Calculated properties

DFT-PBEsol gives cubic Ti5Ni3 in Im-3m, no. 229 a V/N of 14 A^3/atom.
DFT-PBEsol gives orthorhombic TlCuHfS3 in Cmcm, no. 63 a V/N of 20 A^3/atom.
DFT-PBEsol predicts that monoclinic BaCu4P2 in C2/m, no. 12 has a V/N of 17 A^3/atom.
PET-OMat-S+D3(BJ) (machine-learned potential) predicts that monoclinic Sr2Mn2SnO8 in C2/m, no. 12 has a V/N of 14 A^3/atom.
PET-OMat-S (machine-learned potential) gives trigonal Cd2Hg4S5Te in P3, no. 143 a V/N of 28 A^3/atom.
SevenNet-l3i5 (machine-learned potential) gives Pd4NiPt in P1 a V/N of 15 A^3/atom.
DFT-HSE06 gives triclinic Pd2Co3NiSn8 in P1, no. 1 a V/N of 18 A^3/atom.
DFT-PBEsol gives rhombohedral Ag2Cu2In in R-3m, no. 166 a V/N of 16 A^3/atom.
Measurements on BaZrO3 (Pm-3m) find a volume of 14.73 Å³/atom (diffraction). DFT (LDA) predicts that cubic barium zirconate has a V/N of 14 A^3/atom.
MACE-MPA-0 (machine-learned potential) predicts that cubic WSTe in F-43m, no. 216 has a V/N of 22 A^3/atom.
DFT-PBEsol predicts that tetragonal Ba8Sr3CaN4Bi4 in I4/mmm, no. 139 has a V/N of 31 A^3/atom.
r2SCAN+SOC gives rhombohedral LaYBi2 in R-3m, no. 166 a V/N of 34 A^3/atom.
DFT-r2SCAN predicts that BaPdSeS in P21/m has a V/N of 27 A^3/atom.
DFT-r2SCAN gives orthorhombic BaSrCu3O5 in Amm2, no. 38 a V/N of 14 A^3/atom.
PET-MAD-S 1.6 (machine-learned potential) gives K2Sr2STe2 in Immm a V/N of 36 A^3/atom.
In experiments on ThZn4 (I4/mmm), the volume is 18.91 Å³/atom (diffraction). DFT-r2SCAN predicts that ThZn4 in I4/mmm has a V/N of 18 A^3/atom.
DFT-r2SCAN gives monoclinic MgSc2In in C2/m, no. 12 a V/N of 22 A^3/atom.
Experiment gives SrAuBi (P63/mmc) a volume of 28.80 Å³/atom (diffraction). DFT-r2SCAN predicts that cubic SrAuBi in F-43m, no. 216 has a V/N of 30 A^3/atom.
GAM predicts that Ca3ScNBi2 in Immm has a V/N of 27 A^3/atom.
In experiments on MgMoO4 (C2/m), the volume is 13.23 Å³/atom (293 K, diffraction). DFT-HSE06 gives tetragonal magnesium molybdate (MgMoO4) in P4/nbm, no. 125 a V/N of 11 A^3/atom.
When ZnO (P63mc) is measured, the volume is 11.90 Å³/atom (298 K, diffraction). DFT-HSE06 gives tetragonal zinc oxide (ZnO) in I4cm, no. 108 a V/N of 13 A^3/atom.
rVV10 predicts that orthorhombic CuBi in Pmma, no. 51 has a V/N of 23 A^3/atom.
vdW-DF-C09 predicts that monoclinic KAuCdS2 in P2/c, no. 13 has a V/N of 25 A^3/atom.
DFT-PBEsol gives orthorhombic UMoB4 in Cmmm, no. 65 a V/N of 10 A^3/atom.
DFT-PBEsol predicts that tetragonal FePd6Hg in P4/mmm, no. 123 has a V/N of 15 A^3/atom.
DFT (LDA) predicts that monoclinic Sb2TeSe4 in C2/m, no. 12 has a V/N of 30 A^3/atom.
DFT (LDA) predicts that monoclinic In3Ga4AlAs8 in Pm, no. 6 has a V/N of 24 A^3/atom.
MACE-MPA-0 (machine-learned potential) gives hexagonal NiPdSi in P-62m, no. 189 a V/N of 13 A^3/atom.
DFT-r2SCAN predicts that tetragonal Hf2MoSi2 in P4/mbm, no. 127 has a V/N of 17 A^3/atom.
DFT-r2SCAN gives monoclinic Na5AgAs2S8 in Pm, no. 6 a V/N of 26 A^3/atom.
DFT-HSE06 gives monoclinic Sc4Te3Se3 in C2, no. 5 a V/N of 27 A^3/atom.
r2SCAN+D3(BJ)-ATM gives orthorhombic ZrSSe in Pmn2_1, no. 31 a V/N of 25 A^3/atom.